Simulation summary

- MgHgSe2 (R3m): r²SCAN (remark: doubtful) calculated band gap E_g 0.64 eV
- (110) LiGaO2 surface (P4/mmm), slab thickness = 4.2 Å: GGA-PBE calculated band gap E_g 1.24 eV [lab value: bulk LiGaO2 (Pna21): band gap 5.6 eV (powder, optical band gap)]
- (010) Bi4S3Te3 surface (Cm), slab thickness = 4.2 Å: r²SCAN calculated band gap E_g 1.65 eV [lab value: bulk Bi2Te1.5S1.5 (alloy, R-3m): band gap 0.2 eV (ARPES at 10-80 K)]
- (11-20) InScN2 surface (P3m1), slab thickness = 3.5 Å: GGA-PBEsol calculated band gap E_g 1.56 eV
- (110) rock-salt SnTe surface (Fm-3m), slab thickness = 9.1 Å: r²SCAN calculated band gap E_g 0.71 eV [lab value: bulk SnTe (Fm-3m): band gap 0.3 eV (0 K)]
- (11-20) CdHgTe2 surface (R3m), slab thickness = 4.7 Å: HSE06 calculated band gap E_g 2.28 eV
- zinc-blende CdTe: HSE06 calculated band gap E_g 1.42 eV [lab value: band gap 1.47 eV (300 K)]
- (110) zinc-blende AlP surface, slab thickness = 7.8 Å: PBE0@PBE calculated band gap E_g 2.80 eV [lab value: bulk AlP (zincblende, F-43m): band gap 2.45 eV (298 K, indirect)]
- BaHCl, slab cut parallel to the (100) plane, approximately 9 Å thick, with Sr on the outermost Ba sites: PBE0@PBE calculated band gap E_g 5.89 eV
- (11-20) CuGaOS surface (P3m1), slab thickness = 3.5 Å: PBEsol+D3(BJ) calculated band gap E_g 1.52 eV
- Sn2Ge3Se2S3 (Cm): HSE06 calculated band gap E_g 0.66 eV
- C54 TiSi2 (Fddd), (001) surface, 10.7 Å film: BLYP calculated band gap E_g 0.00 eV [lab value: bulk TiSi2 (Fddd): band gap 0 eV (a metal, no gap)]